DFT results

BaLiN [P4_2/mmc, #131] by hybrid DFT (HSE06) => theoretical smallest valence-to-conduction band separation at the same k-point 0.52 eV
Li2Mn3F8 [P-1] by r2SCAN+U (remark: the magnetic order is undecided) => maximum local magnetic moment 4.22 Bohr magnetons, magnetisation μ0M 0.38 T, min(E_non-FM) − EFM -14 meV per magnetic atom
NbSe2Sn [P-6m2, #187] by DFT (r2SCAN) => heat of formation -0.76 eV atom⁻¹
Li4O5Os [C2/c, #15] by DFT (r2SCAN) => mean atomic volume 8.6 Å^3/atom
K2O5Ti2 [C2/m, #12] by DFT (r2SCAN) => modulus of rigidity 33 GPa, E 86 GPa
O4SiTi [Imm2, #44] by hybrid DFT (HSE06) => net magnetization 0.00 μ_B/atom
Br4Cs2Mn [Cmc2_1, #36] by r2SCAN+U+rVV10 (remark: the magnetic order is undecided) => net magnetization 0.71 μ_B/atom
B5CTi3 [P-62m, #189] by DFT (PBE) => modulus of rigidity 234 GPa, E 540 GPa
Lu6O11Sr2 [C2/m, #12] by hybrid DFT (HSE06) => theoretical bandgap 4.84 eV
LuZnSi [P-6m2] by DFT (r2SCAN) => mass per unit volume 8.07 g/cc, cohesive energy 4.11 eV atom⁻¹, N(EF) 0.33 per eV per atom
Dion–Jacobson Ca2O10RbTa3 by DFT (PBE) => mean atomic volume 14.8 Å^3/atom [observed: volume 13.99 Å³/atom (diffraction)]
S3U2Y2 [R-3m, #166] by hybrid DFT (HSE06) => theoretical bandgap 0.00 eV
F6GaTl3 [C2/m, #12] by r2SCAN+rVV10 => net magnetization 0.00 μ_B/atom
O4SSr [Pmn2_1, #31] by r2SCAN+rVV10 => heat of formation -2.44 eV atom⁻¹ [observed: O4SSr (Pnma): formation enthalpy -1444.7 kJ/mol, or -2.4956 eV/atom (298 K)]
Cu2InGaTe4 [I-4] by DFT (r2SCAN) => mass per unit volume 5.92 g/cc, decomposition energy ΔEd (compound minus competing phases) 4 meV per atom, cohesive energy 3.11 eV atom⁻¹
BiFO [I4mm, #107] by DFT (PBE) => net magnetization 0.00 μ_B/atom